In2WN2 (P-3m1) by DFT-r2SCAN → volume 16 Å³/atom
Mn2CoNiAs2 (R3m) by DFT-r2SCAN → volume 14 Å³/atom
La12Cu5AlSi3S28 (P1) by rev-vdW-DF2 → volume 22 Å³/atom
GeMoSe5 (Pc) by r2SCAN+rVV10 → volume 26 Å³/atom
Zn3InAlN4 (Pca2_1) by DFT-r2SCAN → volume 12 Å³/atom
Ni2MoO6 (P-31m) by r2SCAN+U → volume 10 Å³/atom
Th2ZrNbSb2 (Immm) by DFT-r2SCAN → volume 26 Å³/atom
GeRuO4 (C2/m) by DFT-r2SCAN → volume 10 Å³/atom
CoPd17Ge3Si6 (Amm2) by DFT-r2SCAN → volume 14 Å³/atom
V2MoSe6 (P63/mmc) by r2SCAN+rVV10 → volume 21 Å³/atom
Pb3TiO4 (Pnma) by r2SCAN+U+rVV10 → volume 17 Å³/atom
Ga3S4 (R-3m) by r2SCAN+rVV10 → volume 18 Å³/atom
Cu3ZnTe4 (I-42m) by r2SCAN+rVV10 → volume 25 Å³/atom
ZnGeSb2 (P2_1/c) by r2SCAN+rVV10 → volume 26 Å³/atom
Y3GeTaCl5 (P21/m) by r2SCAN+rVV10 → volume 25 Å³/atom
Na3Os2Sb5 (P1) by DFT-r2SCAN → volume 25 Å³/atom
(NO2)2Zr4(NO3)(PO4)2F11 (P1) by DFT-r2SCAN → volume 19 Å³/atom
Cu2ZnAs2 (Cmcm) by r2SCAN+rVV10 → volume 17 Å³/atom
ReMn (Pmc2_1) by DFT-r2SCAN → volume 14 Å³/atom
Ba4Ti3V(BO3)8 (R-3c) by r2SCAN+rVV10 → volume 12 Å³/atom
Mo3B2 (P4/mbm) by DFT-r2SCAN → volume 11 Å³/atom
CaAg2VO4 (P-1) by r2SCAN+U → volume 15 Å³/atom
cerium(III) vanadate (P2/c) by DFT-r2SCAN → volume 12 Å³/atom; vs lab value: CeVO4 (I41/amd): volume = 14.83 Å³/atom (diffraction)
SrV3NSe4 (P2/m) by DFT-HSE06 → volume 21 Å³/atom